LaFI2, nanosheet, parallel bilayer, I-on-I stacking / HSE06+D3 / ionization potential 7.16 eV
VMoWSi3C6 (P3m1), 1 + 1 superlattice / PET-MAD-S 1.6 (machine-learned potential) / formation energy per atom 0.08 eV/atom
MgHfZrPd (P4mm, tetragonal) / MS-PBEl (remark: doubtful: it includes the strain energy of another functional's geometry) / formation energy per atom -0.43 eV/atom
SiS2 (silicon(IV) sulfide), nanosheet, bilayer, one layer rotated by 180°, S over deeper-lying S / PBEsol+D3(BJ) / E_vac − E_CBM 5.07 eV
HfBiTe, nanosheet, two monolayers in the same orientation, tellurium above hafnium / SG4 / DOS near E_F (about ±0.2 eV) 0.470 states/eV per atom
HfNi2Si2 (I4/mmm) / DFT-PBEsol / theoretical bandgap 0.00 eV
NbNi3 (P63/mmc, hexagonal) / PBEsol+DMFT / theoretical bandgap 0.00 eV
Mn2FeIr2CoAlGa (Pmm2, orthorhombic), (1,1) superlattice / PET-OMat-S (machine-learned potential) / VRH shear modulus G 86.94 GPa / Hill-averaged Young's modulus 225.6 GPa / max. Γ phonon freq. (computed cell) 342.1 cm^-1 / ν_H 0.298 / longitudinal sound velocity v_l (polycrystalline) 5.142 km/s / polycrystalline transverse sound velocity 2.760 km/s
LaAuCuSn2 (P4/nmm, tetragonal) / DFT-PBEsol / average nearest-neighbor distance 2.755 Å / lattice parameter a 4.567 Å / c lattice constant 10.61 Å / mean bond length at the Sn site for 4-fold coordination 2.652 Å
Ti2AgAu (P2/m, monoclinic), (4,4) superlattice / DFT-r2SCAN / crystallographic density D_x 9.767 g/cm3 / average nearest-neighbor distance 2.830 Å / lattice parameter a 4.974 Å / lattice constant b 2.955 Å / c lattice constant 18.54 Å / conventional-cell β 90.10 deg
CsRbBr2Cl4 (P-3m1, trigonal), (3,3) superlattice / DFT-r2SCAN / atomic volume 32.1 Å3/atom
AlAg (P-6m2, hexagonal), (1,1) superlattice / DFT-PBEsol / atomic volume 16.2 Å3/atom; vs measured: AlAg (R-3m): volume 17.18 Å³/atom (diffraction)
Pt2AgGa (P4/mmm, tetragonal) / DFT-r2SCAN / atomic volume 15.4 Å3/atom
Al2Te3 (dialuminum tritelluride) (I41md, tetragonal) / DFT-HSE06 / m_h* (harmonic average over directions) 0.435 m_e
TaMoCoRh (Pmmm, orthorhombic) / PET-OMat-S (machine-learned potential) / Debye temperature from elastic constants 352.7 K
PdPtB (P2/m, monoclinic), (2,2) superlattice / DFT-r2SCAN / DOS near E_F (about ±0.4 eV) 0.249 states/eV per atom / VRH shear modulus G 49.41 GPa / Hill-averaged Young's modulus 137.2 GPa / ν_H 0.388 / longitudinal sound velocity v_l (polycrystalline) 4.499 km/s / polycrystalline transverse sound velocity 1.922 km/s